Computed values

| crystal | symmetry | system | measured | theory | remark | result |
|---|---|---|---|---|---|---|
| tetragonal Nb₃Cu₂ | No. 139 | - | - | PBEsol | - | density of electronic states g(E) within roughly 0.2 eV on either side of the Fermi level 0.627 states/eV per atom; modulus of rigidity (Hill average) 62.58 GPa; VRH Young's modulus 168.0 GPa; elastic stiffness c11 245.2 GPa; elastic stiffness c12 154.8 GPa; elastic stiffness c13 125.2 GPa |
| orthorhombic ordered Hf₀.₅Zr₀.₅O₂ | No. 65 | - | - | r2SCAN | - | mean atomic volume 12.6 Å3/atom |
| tetragonal ordered MgS₀.₅Se₀.₅ | No. 115 | +1.5% equibiaxial strain in (100) | - | r2SCAN | - | mean atomic volume 24.7 Å3/atom |
| CaRhGa3 | I4mm | - | - | PBEsol | - | formation energy per atom -0.55 eV atom⁻¹ |
| cubic Eu₂FeH₆ | No. 225 | -0.5% equibiaxial strain in (001) | - | LC-ωPBE | - | largest on-site spin moment 6.854 μB; strain-induced change in total energy 0.236 meV/atom; average in-plane stress (tensile positive) -0.749 GPa |
| CaRu3B2 | P6/mmm | - | - | WC | - | calculated energy band gap 0.00 eV |
| Ta6Ni3Pt | Amm2 | - | - | PET-OMat-S (machine-learned potential) | - | incompressibility 197 GPa |
| CuPSe | Pnma | - | - | LAK | - | density of electronic states g(E) within roughly 0.4 eV on either side of the Fermi level 0.175 states/eV per atom |
| tetragonal NbW₄ | No. 139 | - | - | SevenNet-0 (machine-learned potential) | - | lowest q = 0 optical phonon frequency ν_opt (minus sign if imaginary) 57.23 1/cm |
| tetragonal NaGaS₂ | No. 122 | - | - | r2SCAN | - | mean atomic volume 22.8 Å3/atom |
| orthorhombic CsCuCdS₂ | No. 67 | - | - | HSE06 | - | calculated direct band gap 3.468 eV |
| InP | - | -2.25% equibiaxial strain in (110) | unstrained InP (F-43m): volume 25.41 Å³/atom (diffraction) | PBEsol | - | mean atomic volume 24.7 Å3/atom |
| triclinic HgGaBr₄ | No. 2 | pressurized to 1.5 GPa | - | r²SCAN+D3(BJ) | - | longest Hg–X distance (X = first-shell neighbor) 2.643 Å; volume change -8.617 % |
| orthorhombic MgZnSiO₄ | No. 74 | - | - | HSE06 | - | calculated energy band gap 4.95 eV |
| tetragonal BeMgCd₂Te₄ | No. 111 | +1.6% equibiaxial strain in (001), other strain components zero | - | PBEsol | without LO-TO splitting | highest optical phonon frequency at Γ 388 1/cm |
| trigonal AlGeO₃ | No. 162 | - | - | G0W0+BSE | - | refractive index n at 589 nm with electron-hole interaction 1.819 |